Computed values

Al2NP (P3m1), (11-20) face, film thickness 3.5 Å; PBE; CBM depth below vacuum: 3.08 eV
TiO2, (001) film, about 14 Å thick; PBEsol; CBM depth below vacuum: 3.99 eV
tolbachite (CuCl2), ultrathin sheet, 1-layer-thick film; PBE; CBM depth below vacuum: 6.37 eV
InAlP2 (P3m1), (11-20) surface, 4.0 Å film; HSE06; CBM depth below vacuum: 3.42 eV
ordered Sb2S0.5Se2.5, neutral sulfur-on-selenium antisite defect (site 1 of 3) in a sheet, 20-atom simulation cell; PBEsol; CBM depth below vacuum: 4.97 eV
ordered Ga0.8Al0.2Sb (Imm2), (100) face, film thickness 8.8 Å; PBE; CBM depth below vacuum: 3.97 eV
zinc-blende GaAs, (110) face, film thickness 16.3 Å; PBE; CBM depth below vacuum: 4.17 eV [lab value: electron affinity 4.07 eV (single crystal, (110) face, photoelectric threshold minus gap)]
zinc-blende GaN (F-43m), (110) face, film thickness 6.4 Å; HSE06@PBE; CBM depth below vacuum: 4.01 eV [lab value: GaN (P63mc): electron affinity 4.1 eV]
InSbSe3 (R3m), ultrathin sheet, number of layers: 2; rVV10 (remark: doubtful); CBM depth below vacuum: 5.52 eV
Ti2CO2 (I-4m2), ultrathin sheet, number of layers: 2; optB88-vdW; CBM depth below vacuum: 5.95 eV
TaPO5 (P4/nmm), (100) face, film thickness 12.9 Å; vdW-DF-cx; CBM depth below vacuum: 5.07 eV
CuPt-ordered In0.5Ga0.5Sb, (11-20) face, film thickness 6.8 Å; HSEsol; CBM depth below vacuum: 4.40 eV
Sb2Se2Te (R3m), sheet, 1 layer; LDA (remark: doubtful); CBM depth below vacuum: 4.51 eV
KCsSe (F-43m), (110) face, film thickness 5.7 Å; WC; CBM depth below vacuum: 1.28 eV
SrInAl2Sb (P3m1), (11-20) surface, 4.5 Å film; PBE; CBM depth below vacuum: 3.42 eV
zinc-blende ZnSe (F-43m), (110) surface, 18.3 Å film; PBEsol+D3(BJ); CBM depth below vacuum: 4.28 eV [lab value: electron affinity 4.12 eV ((110) face, photoemission ionisation energy minus band gap)]